Simulation summary

We ran G0W0@r²SCAN on CsCu2I3 in Cmcm (on the r2SCAN+rVV10 structure) and found that its calculated smallest direct gap is 3.79 eV.
We ran DFT-r2SCAN on CaMn2O6 in C2/m and found that its antiferromagnetic ordering temperature is 206 K, its Curie–Weiss temperature is -45 K and its lowest spin-wave speed c_min is 2.8 km s⁻¹.
We ran r²SCAN+rVV10 with HSE06 band edges on the IrF3(01-12) [R-3c]/SiO2(10-10) [P3221] heterointerface and found that its Ev(IrF3) - Ev(SiO2) is 2.71 eV and its Ec(IrF3) - Ec(SiO2) is -1.92 eV.
When Ti2Ir2Cu2GaAl in P-4m2 is calculated with DFT-r2SCAN, the principal EFG component Vzz at the Ir site is -0.26 ×10²¹ V/m², the EFG asymmetry parameter η at the Ir site is 0.12, the magnitude of e²qQ/h at the Ir site is 5.16 MHz, the highest Ir NQR frequency is 2.58 MHz and the EFG asymmetry parameter η at the Cu site is 0.17.
We ran DFT-r2SCAN on GaPtNiTi in I-4m2 and found that its principal EFG component Vzz at the Pt site is -2.67 ×10²¹ V/m² and its EFG asymmetry parameter η at the Pt site is 0.00.
We ran r²SCAN+rVV10 on CePuPBr2 in P3m1 and found that its λ at the reflectance dip is 650 nm and its dip reflectivity R_dip is 15 %.
When AuPd6Ba2Ge in C2/m is calculated with DFT-r2SCAN, the principal EFG component Vzz at the Au site is -37.4 ×10²¹ V/m² and the EFG asymmetry parameter η at the Au site is 0.24.
When Sr3Cu2Sc2O5S2 in I4/mmm (on the r2SCAN structure) is calculated with G0W0@PBE, the calculated smallest direct gap is 3.20 eV. As measured, it has a band gap of 3.3 eV (polycrystal, 295 K, diffuse reflectance).
We ran DFT-r2SCAN on SnIrNi4 in C2/m and found that its principal EFG component Vzz at the Ir site is 2.96 ×10²¹ V/m², its EFG asymmetry parameter η at the Ir site is 0.74, its magnitude of e²qQ/h at the Ir site is 58.3 MHz and its highest Ir NQR frequency is 31.7 MHz.
We ran DFT-r2SCAN on nickel indium sulfide in Imma and found that its antiferromagnetic ordering temperature is 43 K, its mean-field transition temperature TMF is 71 K, its Curie–Weiss temperature is -160 K, its magnon band width is 33 meV, its maximum magnon velocity is 24 km s⁻¹ and its lowest spin-wave speed c_min is 4.8 km s⁻¹.
We ran r²SCAN+SOC on MnCoRuSn in F-43m and found that its orbital moment μL of Mn with magnetisation parallel to [1 −1 1] is 0.022 Bohr magnetons, its orbital moment μL of Co with magnetisation parallel to [1 −1 1] is 0.049 Bohr magnetons, its orbital moment μL of Ru with magnetisation parallel to [1 −1 1] is -0.002 Bohr magnetons, its orbital moment μL of Sn with magnetisation parallel to [1 −1 1] is -0.002 Bohr magnetons and its orbital moment μL of Mn with magnetisation parallel to [110] is 0.023 Bohr magnetons.
When the 193Ir Mössbauer effect in IrNiYb in Imma is calculated with DFT-r2SCAN, the quadrupole splitting (QS) at the Ir site is -3.58 mm/s, the principal EFG component Vzz at the Ir site is -23.0 ×10²¹ V/m² and the EFG asymmetry parameter η at the Ir site is 0.24.
When Pt3Ni7 in C2/m is calculated with r²SCAN+SOC, the magnetocrystalline energy is 0.39 meV per magnetic atom.
We ran r²SCAN with HSE06 band edges on Sc on La's site in orthorhombic LaScO3 in Pnma (in the growth that favours it most) and found that its E_form (EF at midgap) is 1.32 eV.
We ran r²SCAN+rVV10 on IrLa6Br10 in P-1 and found that its average electron effective mass is 23.00 m_e.
When F on the N site in Ba2BN2F in Pnma (Wyck. 4c, x/a = 0.31, y/b = 0.25, z/c = 0.74) is calculated with r²SCAN with HSE06 band edges, the charge-state transition level (2+/0) referenced to the VBM is 0.95 eV, the charge-state transition level (0/-) under the CBM is 0.34 eV and the charge-state transition level (-/2-) under the CBM is 0.01 eV.